DFT results

Crystal & Symmetry & Case & Functional & Remark & Result & expt. \\
\hline
SrAuSi$_{3}$ & No. 107 & - & rVV10 & - & unit cell dimension a 4.497 Å; c-axis length 9.982 Å & a = 4.409, c = 9.947 Å \\
dimorphite (tetraarsenic trisulfide) & No. 62 & - & optB86b-vdW & - & unit cell dimension a 9.025 Å; cell length b 7.911 Å; c-axis length 10.202 Å & a = 9.12, b = 7.99, c = 10.1 Å (diffraction, on the paper's own axes) \\
Co$_{2}$VGa & No. 225 & - & rVV10 & - & unit cell dimension a 5.788 Å & a = 5.786 Å (298 K) \\
ThOS & P4/nmm & - & HSE06 & - & unit cell dimension a 3.956 Å; c-axis length 6.751 Å & a = 3.958, c = 6.747 Å (100 K, diffraction) \\
LuIr2 & Fd-3m & - & r²SCAN+D4 & - & E$_{form}$ -0.9 eV/atom & - \\
rutile magnesium fluoride & - & - & PBEsol & of the electrons alone, at long wavelengths & optical refractive index 1.43; birefringence 0.0133 & refractive index = 1.38 (at 500 nm), size of the birefringence = 0.012 (single crystal, green light, optically positive) \\
rock-salt NaCl & Fm-3m & on the r2SCAN structure & r²SCAN with independent particles and G0W0's gap, at long wavelengths & - & optical refractive index 1.51; birefringence 0.000 & refractive index = 1.49 (infrared) \\
rutile titania & - & - & PBE+D3 & - & calculated minimum direct band gap 1.87 eV & smallest direct gap = 3.2 eV (rutile) \\
chalcopyrite lithium indium telluride & - & - & AM05 & - & calculated band gap 1.5 eV & band gap = 1.5 eV (tetragonal, direct) \\
Heusler Rh$_{2}$MnSn & No. 225 & - & HSE06 & - & unit cell dimension a 6.258 Å & a = 6.242 Å (diffraction) \\
half-Heusler MnIrSn & - & geometry: r2SCAN & RPA & from α-Mn and white Sn & E$_{form}$ -0.3 eV/atom & - \\
sodium chlorate (NaClO$_{3}$) & No. 198 & - & RPBE & - & volume 17 Å³/atom & volume = 14.12 Å³/atom (diffraction) \\
rhodium triarsenide (RhAs$_{3}$) & No. 204 & - & PBEsol & - & bulk modulus 132 GPa & bulk modulus = 130 GPa (skutterudite) \\
spinel zinc cobaltite & - & - & r²SCAN+rVV10 & - & calculated band gap 1.6 eV & ZnCo2O4 (Fd-3m): optical gap = 2.26 eV (film, optical transmission) \\
pyrochlore lanthanum hafnium oxide & - & - & revPBE & - & unit cell dimension a 10.893 Å & a = 10.753 Å (pyrochlore, powder, calcined at 1200 °C, synchrotron XRD) \\
Cs$_{2}$HgSn$_{3}$Se$_{8}$ & No. 19 & - & r2SCAN & - & calculated minimum direct band gap 1.57 eV & band gap = 1.96 eV (orthorhombic) \\
Na$_{2}$Zn$_{3}$(SeO$_{3}$)$_{4}$ & No. 15 & - & LDA & - & volume 13 Å³/atom & volume = 14.16 Å³/atom (293 K, diffraction) \\
Ga$_{4}$SnSe$_{7}$ & No. 7 & geometry optimized at the r²SCAN+rVV10 level & HSE06 & - & calculated band gap 2.6 eV & band gap = 2.55 eV \\
orthorhombic perovskite calcium zirconium oxide & - & - & vdW-DF3-opt2 & - & E$_{form}$ -3.5 eV/atom & formation enthalpy = -1766.9 kJ/mol (perovskite, 298.15 K) \\
Ca2InNbO6 & P21/c & - & r²SCAN+D3 & - & unit cell dimension a 5.493 Å; cell length b 5.708 Å; c-axis length 9.627 Å; β angle 124.97 deg & - \\
dibismuth trimolybdenum dodecaoxide (Bi$_{2}$Mo$_{3}$O$_{12}$) & No. 14 & - & HSE06+D3 & D3 may have made this false & calculated band gap 3.8 eV & band gap = 2.88 eV \\
BaZnOS & Cmcm & on the r2SCAN structure & LC-ωPBE & - & calculated band gap 8.4 eV & band gap = 3.9 eV (powder, diffuse reflectance) \\
rock-salt europium(II) selenide & - & - & BLYP & the same as without the splitting, since it is a metal in BLYP & highest Γ phonon frequency (with NAC) 114 1/cm & zone-centre LO phonon = 176 cm⁻¹ (cubic, 4.2 K, Raman scattering) \\
Zr$_{5}$Ge$_{3}$ & No. 193 & - & r²SCAN+D3 & - & unit cell dimension a 8.043 Å; c-axis length 5.584 Å & a = 8.01 Å (D8_8) \\